At the BLYP+D3(BJ) level, Au4LaKO8 (No. 82) (+2% biaxial strain in the (001) plane, other dimensions held) shows a calculated band gap of 1.5 eV.
At the WC level, rock-salt SnSb (Fm-3m) (-2% uniaxial strain along [111]) shows a calculated band gap of 0.0 eV. In experiments on unstrained SnSb (phase not stated), the band gap is 0 eV (a metal, no gap).
According to HSE06@PBE, Cd2Sn3MgO6 (No. 99) (at 1.5 GPa) has a calculated band gap of 0.7 eV.
According to PW91, InGaAs2 (P4/mmm) (on the lattice of InGaSb2) has a calculated band gap of 0.0 eV. Experimentally, unstrained Ga0.5In0.5As (alloy, F-43m) has a band gap of 0.75 eV.
According to HSEsol, GaGe2SbSe5 (No. 156) has a calculated band gap of 0.2 eV.
According to HSEsol, ZrPbO3 (No. 38) has a calculated band gap of 3.6 eV.
At the rSCAN level, hexagonal diamond (C) (+1% biaxial strain in the (0001) plane) shows a calculated band gap of 3.7 eV. When unstrained C (diamond, Fd-3m) is measured, the band gap is 5.4 eV (0 K).
According to MS2, ZrWS3Se (No. 156) has a calculated band gap of 0.0 eV.
At the HSEsol level, Cd3O2Se (P-3m1) shows a calculated band gap of 0.0 eV.
At the PBEsol0 level, ScGa5N6 (No. 146) (on the lattice of Ga5AlN6) shows a calculated band gap of 4.6 eV.
According to GW (G0W0 from PBE), ordered Cd0.5Zn0.5S (No. 156) has a calculated band gap of 2.2 eV.
According to WC, Te (No. 221) (+2% biaxial strain in the (001) plane) has a calculated band gap of 0.0 eV. In experiments on unstrained Te (trigonal), the band gap is 0.33 eV (thermal gap).
According to SCAN, TiMo2ReS8 (P-6m2) has a calculated band gap of 0.0 eV.
At the DFT-PBEsol level, Ga2AlN3 (Cm) (+1.5% biaxial strain in the (001) plane) shows a calculated band gap of 2.4 eV. Experiment gives Ga2AlN3 (alloy, P63mc) a band gap of 4.09 eV (film, photoluminescence peak).
According to DFT-PBE, Zn3SiO5 (No. 129) (+0.5% biaxial strain in the (001) plane) has a calculated band gap of 1.7 eV.
According to HSE06@PBE, Cd4Mg2Se3Te3 (No. 156) has a calculated band gap of 1.3 eV.
At the HSE03 level, GeSb2Se4 (I-4m2) (remark: doubtful: the step to a band edge, which was taken from another method's bands, may not hold here) shows a calculated band gap of 0.0 eV.
At the DFT-PBEsol level, Mo2O3Se3 (No. 35) (at 4 GPa) shows a calculated band gap of 0.0 eV.
According to DFT-PBE, HgSiNBi (No. 156) has a calculated band gap of 0.0 eV.
At the PBE+rVV10L level, CsAg2I3 (Cmcm) shows a calculated band gap of 2.3 eV.
According to DFT-PBE, Y2GaInN4 (No. 111) has a calculated band gap of 0.5 eV.
At the PBE0@PBE level, AlYO3 (No. 140) shows a calculated band gap of 6.3 eV.
At the GW (G0W0 from PBE) level, Na3As (No. 225) (-1.5% uniaxial strain along [110]) shows a calculated band gap of 0.7 eV.
According to DFT-PBE, RuMnAs (No. 189) (at 1.5 GPa) has a calculated band gap of 0.0 eV.
According to DFT-PBE, ordered MnSe0.5Te0.5 (No. 166) (+1.2% shear strain between [11-20] and [1-100]) has a calculated band gap of 0.4 eV. Experimentally, MnSe0.5Te0.5 (alloy, P63mc) has a band gap of 2.7 eV (film, UV-visible optical transmission).
At the GW (G0W0 from PBE) level, AlScO3 (No. 161) (-3.6% uniaxial strain along [0001]) shows a calculated band gap of 7.1 eV.
According to DFT-r2SCAN, ordered Sn2.25Si0.75O4 (No. 21) has a calculated band gap of 1.5 eV.
According to HSE06@PBE, In6P5As (No. 156) has a calculated band gap of 0.8 eV.
At the DFT-HSE06 level, an ultrathin sheet of InSb3Te6 (on the lattice of BiSb3Te6) shows a calculated band gap of 0.7 eV.
At the rSCAN level, C3Si (No. 115) (+2% biaxial strain in the (001) plane, other dimensions held) shows a calculated band gap of 1.9 eV.
At the DFT-HSE06 level, SrAgAs (No. 131) shows a calculated band gap of 1.2 eV.
At the HSE06@PBE level, Li2SrNb2O7 (Cmcm) (+1.5% biaxial strain in the (001) plane, other dimensions held) shows a calculated band gap of 3.7 eV.